Computed values

intermetallic ScTiSn (#129) by DFT (r2SCAN) → volume 21.6 Å³ per atom
Nd2PtGe3 (neodymium platinum germanide) (#25) by DFT (r2SCAN) → volume 22.2 Å³ per atom
orthorhombic perovskite YbVO3 by DFT (r2SCAN) → volume 10.9 Å³ per atom; vs expt.: volume = 10.99 Å³/atom (diffraction)
intermetallic UNiIr (#74) by DFT (r2SCAN) → volume 16.1 Å³ per atom
CuZn3InS5 (copper zinc indium sulfide) (#1) by hybrid DFT (HSE06) → volume 20.6 Å³ per atom
TlPd3O4 (thallium palladium oxide) (#225) by DFT (r2SCAN) → volume 13.9 Å³ per atom
La16Bi15GaO48 (lanthanum bismuth gallium oxide) (#146) by B3LYP → volume 20.1 Å³ per atom
Rh28B12S (#156), no spin by DFT (r2SCAN) → volume 11.7 Å³ per atom
Sr16Y7Bi8SiO48 (P-1) by r²SCANh → volume 14.5 Å³ per atom
Si53B (#216) by hybrid DFT (HSE06) → volume 19.8 Å³ per atom
NaSrSnNbO6 (#216) by r²SCAN+rVV10 → volume 12.8 Å³ per atom
U8Ge23 (uranium germanide) (#123), no spin by DFT (r2SCAN) → volume 18.8 Å³ per atom
TlSe-type InGaSe2 by r²SCAN+rVV10 → volume 25.3 Å³ per atom
gadolinium (Gd) (#166) by DFT (r2SCAN) → volume 34.3 Å³ per atom; vs expt.: Gd (P63/mmc): volume = 33.05 Å³/atom (106 K, diffraction)
tapiolite-(Mn) (manganese tantalate) by hybrid DFT (HSE06) → volume 11.8 Å³ per atom; vs expt.: MnTa2O6 (Pbcn): volume = 11.71 Å³/atom (diffraction)
ZnBe2Te3 (Cc) by r²SCAN+rVV10 → volume 24.3 Å³ per atom
cadmium orthotellurate (Cd3TeO6) (#14) by r²SCAN+rVV10 → volume 12.4 Å³ per atom
intermetallic YNi2Al3 (#63) by DFT (r2SCAN) → volume 15.9 Å³ per atom
Sr3ZnSe4 (strontium zinc selenide) (#215) by r²SCAN+rVV10 → volume 35.5 Å³ per atom
Nb5Al2C3 (niobium aluminum carbide) (#166) by DFT (r2SCAN) → volume 13.9 Å³ per atom
CuGaSeS (#24) by r²SCAN+rVV10 → volume 19.9 Å³ per atom
Ba12Ga3O4 (barium gallium oxide) (#204) by r²SCAN+rVV10 → volume 33.4 Å³ per atom
Lu6WBi2 (P-62m) by DFT (r2SCAN) → volume 26.9 Å³ per atom
TlAg15Ga16Se24S8 (P1) by r²SCANh → volume 24.1 Å³ per atom